crystal  symmetry  system  theory  remark  result  experiment
MnBe<sub>3</sub>  Pm-3m  (111) face, 9.3-Å-thick slab  r2SCAN meta-GGA  doubtful  work function Φ 4.93 eV  -
PdPtGeSi  Pmn2<sub>1</sub>  -  MACE-MPA-0 (machine-learned potential)  -  VRH shear modulus G 50.40 GPa; Young's modulus (Voigt–Reuss–Hill average) 135.3 GPa; Poisson's ratio (Voigt–Reuss–Hill average) 0.343; polycrystalline P-wave velocity 4.462 km/s; S-wave velocity of the polycrystalline material 2.183 km/s; elastic Debye temperature θ<sub>D</sub> 291.0 K  -
Ti4HfCN4  R3m  Se substituting for N (site 2 of 4), 25% Se  rev-vdW-DF2  -  electronic DOS in a window of about ±0.4 eV centered on the Fermi energy 0.426 states/eV per atom  -
W<sub>3</sub>Ge<sub>2</sub>Si<sub>4</sub>  C2/m  -  r2SCAN meta-GGA  -  cell length a 12.15 angstrom; unit-cell parameter b 4.598 angstrom; c lattice constant 4.578 angstrom; volumetric mass density 10.68 g cm⁻³; nearest-neighbor distance averaged over all atoms 2.601 angstrom; angle β between the conventional lattice vectors a and c 100.6 °  -
SnGeO<sub>4</sub>  P2<sub>1</sub>/c  (010) face, 9.8-Å-thick slab  DFT (PBEsol)  -  electron affinity (EA) 6.47 eV  -
Ni<sub>2</sub>Pd<sub>2</sub>CoFe<sub>5</sub>  P2/m  neutral Ni<sub>Pd</sub> center, 30-atom supercell, referenced to the pure elements  DFT (PBE)  -  defect formation energy -0.01 eV  -
NiPdSi<sub>2</sub>  Pmn2<sub>1</sub>  (010) face, 5.4-Å-thick slab  DFT (PBEsol)  -  nearest-neighbor distance averaged over all atoms 2.333 angstrom; geometric slab thickness excluding atomic radii 4.227 angstrom; minimum interatomic distance 2.268 angstrom  -
rutile TiO2  P42/mnm  (101) surface, 9.9 Å film  r2SCAN meta-GGA  -  surface energy γ 1.21 J/m^2  TiO2 (rutile, P42/mnm): mean surface energy 2.2 J/m² (anhydrous surface)
Al<sub>4</sub>Ni<sub>3</sub>  C2/m  (001) face, 4.5-Å-thick slab  DFT (PBEsol)  -  work function Φ 4.51 eV  -
zinc-blende CuBr  -  (110) face, 7.9-Å-thick slab  DFT (PBEsol)  doubtful: the cells may differ in a second way, such as a distortion that only some of them made, so their differences needn't come from the stated change  nearest-neighbor distance averaged over all atoms 2.387 angstrom; geometric slab thickness excluding atomic radii 5.831 angstrom; minimum interatomic distance 2.381 angstrom  -
TiSi  Cmmm  -  DFT (PBE)  -  cell length a 3.635 angstrom; unit-cell parameter b 4.212 angstrom; c lattice constant 3.811 angstrom  -
CuNiCo  I4mm  (110) face, 8.8-Å-thick slab  DFT (PBEsol)  -  magnetization M 0.80 μB per atom  -
Ir<sub>4</sub>CuFeSe<sub>8</sub>  F-43m  neutral Fe<sub>Ir</sub> center, 28-atom supercell, referenced to the pure elements  r2SCAN meta-GGA  not the ground state; doubtful: it includes the strain energy of another functional's geometry  defect formation energy 0.51 eV  -
α-Sn  Fd-3m  -  DFT (PBEsol)  -  average volume per atom 35.1 Å3/atom  volume 34.19 Å³/atom (diffraction)
Pt4SeS7  P3m1  -  PBE+D3(BJ)  doubtful: it relaxed to a cell whose proportions differ from the given one's by over 8%; without LO-TO splitting  highest-frequency Γ mode without LO–TO splitting 351 cm⁻¹  -
Sn<sub>2</sub>GeSiO<sub>8</sub>  Cmmm  -  DFT (PBE)  -  theoretical largest gap near E<sub>F</sub> 1.478 eV; theoretical energy separation between the highest filled and lowest empty states 1.478 eV  -